Calculated properties

Formula  Space group  Theory  Remark  ω$_{max}$(Γ) [cm-1]  experimental value
wolframite-type magnesium tungstate  -  revPBE  without LO-TO splitting  873  highest zone-centre phonon 916.8 cm⁻¹ (wolframite, 298 K, highest Raman-active mode, Ag; infrared modes not listed, Raman spectroscopy)
spinel zinc cobaltite  -  rVV10  without LO-TO splitting  671  ZnCo2O4 (spinel, Fd-3m): highest zone-centre phonon 686.31 cm⁻¹ (A1g, Raman-active modes only, cation-disordered electrodeposited film)
Bi2MnTe4  R-3m  r²SCAN  without LO-TO splitting  155  -
rock-salt NaF  Fm-3m  HSEsol  without LO-TO splitting  251  highest zone-centre phonon 250.5 cm⁻¹